Computed values

formula & space group & system & method & remark & result & measured \\
\hline
La2WN4 & Aea2 & - & DFT-r2SCAN & - & elastic shear modulus 82 GPa; Young's modulus (Y) 211 GPa & - \\
vulcanite CuTe & - & - & r2SCAN+D4 & - & volume per atom 22.8 Å³ per atom & volume = 22.45 Å³/atom (diffraction) \\
Sc2Zr7N10 & No. 12 & - & DFT-r2SCAN & - & total magnetic moment per atom 0.00 Bohr magnetons per atom & - \\
Sc3C2 & No. 70 & (115) surface plane & DFT-r2SCAN & - & electron work function 2.55 eV & - \\
BeHfTe3 & Cmc21 & - & HSE06+D3 & - & total magnetic moment per atom 0.00 Bohr magnetons per atom & - \\
CsTh5Rh16Ge10As4 & No. 123 & - & DFT-r2SCAN & - & K0 111 GPa & - \\
ZnScInSnO6 & No. 146 & - & DFT-r2SCAN & - & volume per atom 11.8 Å³ per atom & - \\
ScHf5N3 & No. 12 & (10-1) surface plane & the study of a molecule's splitting in DFT (r2SCAN, on a path from the gas that only a learned potential relaxed) & on (10−1) & r²SCAN barrier height Eb for dissociative chemisorption of gaseous H2 0 eV & - \\
Ba2HfSnO6 & No. 225 & - & DFT-r2SCAN & - & self-trapping energy EST of a hole 0.28 eV; depth of the hole polaron level 1.02 eV & - \\
KNiPtGe2 & No. 22 & - & DFT-r2SCAN & - & total magnetic moment per atom 0.00 Bohr magnetons per atom & - \\
La6Ti4TcSb6SiO36 & No. 143 & - & DFT-r2SCAN & - & K0 146 GPa & - \\
Cs2Pr6MgBr20 & No. 225 & - & DFT-HSE06 & 4f levels left out & computed energy band gap 1.47 eV & - \\